Simulation summary

Li3O4U in I4/mmm, uniaxial strain ε = +3% along [100] | HSE06 hybrid DFT | computed band gap 3.45 eV
BeCdSe2 in C2 | r2SCAN meta-GGA | volume per atom 22.5 Å³ per atom
Ta4Nb3 in P6/mmm | DFT (PBEsol) | elastic stiffness c33 314.9 GPa | elastic stiffness c44 31.48 GPa | highest zone-center phonon frequency of the computed cell 325.7 cm⁻¹ | ν_VRH 0.382 | aggregate compressional wave velocity VP 4.443 km/s | vt (polycrystal) 1.944 km/s
wurtzite zinc telluride | DD-RSH-CAM | computed min. direct gap 2.457 eV; vs experimental value: ZnTe (P63mc): band gap 2.3 eV (nanostructure, micro-photoluminescence of single nanowires at room temperature)
Sc3GaO in P63/mmc | HISS (remark: doubtful: it includes the strain energy of another functional's geometry) | energy relative to the Pm-3m phase 6.60 meV per atom
CdMg3O4 in R-3m | DFT (PBEsol) | volume per atom 10.3 Å³ per atom
As2Bi2La6PSb in C2/m | MACE-MPA-0 (machine-learned potential) | vt (polycrystal) 2.257 km/s | Debye temperature from elastic wave velocities 233.3 K
AlBiIn3P3 in R3m | HISS | computed min. direct gap 0.834 eV
Ni2PtRuSi2 in P4mm | PET-OMat-S (machine-learned potential) | elastic stiffness c44 88.54 GPa | ν_VRH 0.346
Hf2NiSn3 in R-3m, on the lattice of Hf2NiAl3 | rMS-RPBEl | computed band gap 0.00 eV
CsRbLi2I4 in Imm2 | PET-OMat-S (machine-learned potential) | volume per atom 42.8 Å³ per atom
CaAgAl6 in P4/mmm | PET-OMat-S (machine-learned potential) | softest optical mode frequency at q = 0 (negative if unstable) 71.80 cm⁻¹